Simulation summary

We ran SevenNet-0 (machine-learned potential) on CoMo2Ni (#139) and found that its single-crystal elastic constant C44 is 92.10 GPa and its Poisson's ratio νH in the Hill approximation is 0.439.
We ran N12 on the (11-20) facet of AlNZr6 (#148) (4.2 Å film) (remark: doubtful: it includes the strain energy of another functional's geometry) and found that its surface energy σ is 1.94 J/m2.
We ran PBEsol on a neutral missing Mo atom (VMo) (8-fold site) in MoTi (#59) (32-atom cell) and found that its average DOS within approximately ±0.4 eV of the Fermi level is 1.047 states/eV per atom.
When the (110) facet of MgPdRhZn (#216) (6.4 Å film) is calculated with r2SCAN, the workfunction is 4.42 eV.
We ran HSE06 on cubic perovskite SrFeO3 (Pm-3m) and found that its average DOS within approximately ±0.4 eV of the Fermi level is 0.080 states/eV per atom, its spin polarisation near the Fermi level is 98.69 % and its largest on-site spin moment is 3.636 μB. Experiment gives it an ordered moment of 2.96 μB (cubic perovskite, single crystal, for Fe, 2 K, single-crystal neutron diffraction).
We ran r2SCAN on the (110) facet of Br5InTl4 (#87) (14.6 Å film) and found that its calculated band gap is 2.40 eV.
When Pt substituting for Pd (site 4 of 4) in Sc2Pd9Te (P4/mmm) (2.78% Pt) is calculated with r2SCAN, the average DOS within approximately ±0.4 eV of the Fermi level is 0.597 states/eV per atom.
When Pd2SbZr (#194) is calculated with r2SCAN, the average DOS within approximately ±0.4 eV of the Fermi level is 0.516 states/eV per atom.
When Fe5Ga2Si (#139) is calculated with PBEsol, the single-crystal elastic constant C13 is 175.6 GPa, the single-crystal elastic constant C33 is 335.8 GPa, the single-crystal elastic constant C44 is 155.9 GPa, the largest on-site spin moment is 2.143 μB and the Poisson's ratio νH in the Hill approximation is 0.278.
We ran LDA on P substituting for O (site 4 of 4) in CaGe2O5 (Pbam) (1 in 20) and found that its total spin moment ms of the cell is 1 μB and its largest on-site spin moment is 0.789 μB.
We ran r2SCAN on a neutral missing N atom (VN) (next to 1 Ga and 3 In) in AlGaIn4N6 (#146) (24-atom cell, from the pure elements) and found that its defect formation energy is 1.97 eV.
We ran r2SCAN+rVV10 on In substituting for Ge in LaMnGe (P4/nmm) (1 in 8) (remark: doubtful: it includes the strain energy of another functional's geometry) and found that its energy of substitution is 1.06 eV.
We ran HSE06 on the (010) surface of Ba3Sr2Pd (Immm) (9.3 Å film) and found that its calculated band gap is 0.00 eV.
When Ca3Ge4Pt2Rh2 (#12) is calculated with r2SCAN+SOC, the average DOS within approximately ±0.4 eV of the Fermi level is 0.377 states/eV per atom.
We ran N12-SX on the (010) surface of AgZnGaSe3 (Cm) (10.0 Å film) (remark: doubtful: this k-mesh is coarse for a metal) and found that its valence band maximum below the vacuum level is 5.99 eV.
We ran PBEsol on a neutral Pb vacancy (site 2 of 4) in Pb4Sn4S7Se (Pm) (32-atom cell) and found that its mean outward displacement of first-shell atoms from the defect site is 0.102 angstrom and its displacement d_max of the most displaced host atom is 0.153 angstrom.